We ran SCAN0 on antimony incorporated on the arsenic sublattice in ordered In0.25Ga0.5Al0.25As (I-42m) (on 1 of 16 sublattice sites) and found that its calculated largest spacing between adjacent energy levels near the Fermi level is 1.911 eV and its calculated electronic gap between occupied and empty levels is 1.911 eV.
We ran HSE06 hybrid DFT on Sc3AlTe6 (R-3) (remark: doubtful: it includes the strain energy of another functional's geometry) and found that its energy of mixing ΔE_mix (reference states: Sc2Te3 and Al2Te3, both in space group R-3) is 22.91 meV per atom.
When a Cd1 Pb2 S3(001) slab (Cmcm) (8.7 Å thick) is calculated with r2SCAN meta-GGA, the VBM depth below vacuum is 4.8 eV.
We ran MACE-MPA-0 (machine-learned potential) on A15 V3Pt and found that its cell volume per atom is 14 Å³/atom. Experiment gives it a volume of 13.95 Å³/atom (diffraction).